Simulation summary

At the PBEsol+D3(BJ) level, CdSiN2 (I-42d) shows a volume of 11.5 Å³ per atom. At the HISS level, InScLuF7 (Amm2) shows a calculated band gap of 5.30 eV. At the DFT-PBEsol level, hexagonal Mn3Ge (P63/mmc) (+2.4% biaxial strain in the (11-20) plane, other dimensions held) (remark: without LO-TO splitting) shows a highest zone-center phonon frequency of 294 cm⁻¹. At the PBEsol+SOC level, Rb3ClBr2 (P-3m1) shows a formation energy of -1.90 eV per atom. At the DFT-PBEsol level, TaSn2ScO6 (Amm2) shows a volume of 13.6 Å³ per atom. According to mBEEF, ordered W0.5Mo1.5Nb (Cmmm) has a volume of 16.0 Å³ per atom. According to DFT-PBEsol, Ag2CaPbBr6 (R3) has a lowest optical phonon at the zone centre (negative if imaginary) of 31.25 cm⁻¹, a mean electronic relative permittivity of 4.824 and a long-wavelength refractive index (mean over directions) of 2.196. According to WC, InRhRuHf (F-43m) (remark: without LO-TO splitting) has a highest zone-center phonon frequency of 198 cm⁻¹. According to DFT (r2SCAN), AlB2N3 (Imm2) (+1% (010) biaxial strain) has a longest distance from N to its first shell of neighbours of 1.656 Å and a strain normal to the (010) plane of -0.392 %. At the DFT-PBEsol level, Sc2MnAuC (P4/mmm) (at 6 GPa) (remark: not the ground state) shows a density of states within about 0.2 eV of the Fermi level of 0.677 states/eV per atom, a largest spin moment on one atom of 0.000 μB and a spin polarisation near the Fermi level of -13.82 %. At the DFT-PBEsol level, NiHfSi (I4/mmm) shows a lowest optical phonon at the zone centre (negative if imaginary) of 114.2 cm⁻¹, a resistivity from phonons at 300 K (in the basal plane) of 28.08 μΩ cm, a resistivity from phonons at 300 K (along c) of 11.62 μΩ cm and an electrons' mean free path at 300 K of 7.125 nm. According to DFT-PBEsol, ZrBa6Te3Se5 (Fmm2) has a volume of 38.0 Å³ per atom. At the DFT-PBEsol level, Al2YB2N5 (Imm2) shows a lowest optical phonon at the zone centre (negative if imaginary) of 37.21 cm⁻¹. At the hybrid DFT (HSE06) level, sodium cadmium orthophosphate (I-4) shows a calculated band gap of 4.92 eV. At the DFT (r2SCAN) level, Pd (Fm-3m) (-1.6% uniaxial strain along [111]) shows a density of states within about 0.2 eV of the Fermi level of 2.100 states/eV per atom, a mean Fermi velocity of 2.987 10⁵ m/s, a Drude plasma energy (mean over directions) of 7.408 eV, a Drude plasma energy (in the basal plane) of 7.253 eV, a Drude plasma energy (along c) of 7.708 eV and a resistivity times mean free path, ρλ (mean over directions) of 4.381 10⁻¹⁶ Ω m². In the lab, unstrained Pd (Fm-3m) shows a plasma energy of 5.46 eV (Drude fit by eye to infrared optical constants) and a plasma energy of 6.5 eV (crystalline, Drude range up to 0.16 eV, damping 0.16 eV, optical). According to mBEEF, GeSi5C6 (P31m) has a formation energy of -0.23 eV per atom. At the DFT (r2SCAN) level, AlRhCa (P-62m) shows a calculated band gap of 0.00 eV. At the r2SCAN+D3(BJ) level, Hf3Se4Te2 (C2/m) (-4.5% (100) biaxial strain) shows a lattice constant a of 15.69 Å, a lattice constant b of 3.659 Å, a lattice constant c of 8.745 Å, a density of 7.628 g/cm³, a mean distance to the nearest neighbour of 2.688 Å and a shortest distance from Se to its first shell of neighbours of 2.635 Å. According to MACE-MPA-0 (machine-learned potential), Zn3Ca2O5 (R3m) has a lowest optical phonon at the zone centre (negative if imaginary) of 24.08 cm⁻¹. At the DFT-PBEsol level, delafossite CuYO2 (R-3m) (+2.4% biaxial strain in (0001), no Poisson relaxation) shows an energy relative to the unstrained cell of 12.62 meV/atom and a mean in-plane stress, positive in tension of 5.586 GPa. At the DFT (r2SCAN) level, In3PtLa (I4mm) (remark: doubtful) shows a lattice constant a of 4.542 Å, a lattice constant c of 12.04 Å and a longest distance from In to its first shell of neighbours of 3.212 Å. At the DFT-PBEsol level, Zn2HgSSe2 (Imm2) shows a volume of 23.3 Å³ per atom. According to PET-OMat-S (machine-learned potential), AuIn5S4Se4 (P-42m) has a formation energy of -0.48 eV per atom. According to hybrid DFT (HSE06), In2Ni (Fm-3m) (+2% (001) biaxial strain) has a calculated band gap of 0.00 eV. According to MACE-MPA-0 (machine-learned potential), Ir3RuSr8 (Pm-3m) (remark: without LO-TO splitting) has a highest zone-center phonon frequency of 130 cm⁻¹. At the DFT (r2SCAN) level, Cu2MgSiSeTe3 (Cm) (+2.25% biaxial strain in (001), no Poisson relaxation) (remark: without LO-TO splitting) shows a highest zone-center phonon frequency of 351 cm⁻¹. At the PET-OMAD-S (machine-learned potential) level, Y2SiS (P4/mmm) (with the lattice vectors of Y2SiSe) shows a lowest optical phonon at the zone centre (negative if imaginary) of 103.8 cm⁻¹. According to hybrid DFT (HSE06), Cd2Mg2TeS3 (Cm) has a bulk modulus of 52 GPa. According to HSE12, BeZn2CdSeTe3 (Pm) (at 4 GPa) has a calculated smallest direct gap of 2.222 eV. According to DD-r2SCANH, indium orthoniobate (I-4m2) has a calculated band gap of 3.95 eV. At the TPSS level, Mg2Rh6CaSr3 (R3m) (remark: doubtful: it includes the strain energy of another functional's geometry) shows an energy of mixing from Ca2Rh3Mg and Sr2Rh3Mg in the R-3m structure of 4.412 meV/atom. According to vdW-DF-cx, NiPtSe4 (P2/m) has a formation energy of -0.34 eV per atom.